Computed values

compound	method	mean atomic volume [A^3/atom]	lab value
rutile-type OsO$_2$	r²SCAN	10.6	volume 10.75 Å³/atom (diffraction)